Task: estimate the HSEsol result for RbNa2Be3Sb3 (P-62m).
Answer: net magnetic moment 0.0 μB per atom

Task: estimate the PBE result for C14 Mg$_{2}$Ca.
Answer: net magnetic moment 0.0 μB per atom

Task: estimate the r²SCAN+rVV10 result for CsBSe3 (Cc).
Answer: net magnetic moment 0.0 μB per atom

Q: What does r2SCAN give for CuTa3Se6 (Cmc21)?
A: The net magnetic moment is 0.0 μB per atom.

Task: estimate the r2SCAN result for Li2Si (R-3m).
Answer: net magnetic moment 0.0 μB per atom

Q: What does PBE give for Mn$_{5}$B$_{2}$P (I4/mcm)?
A: The net magnetic moment is 1.0 μB per atom.
As measured, Mn5B2P (I4/mcm) has a saturation moment per atom of 0.6675 μB (polycrystal, 5 K, SQUID magnetometry).

Task: estimate the r2SCAN result for Ra2BaWO6 (Fm-3m).
Answer: net magnetic moment 0.0 μB per atom

Q: What does r²SCANh give for LiCuGa2Se4 (I-4)?
A: The net magnetic moment is 0.0 μB per atom.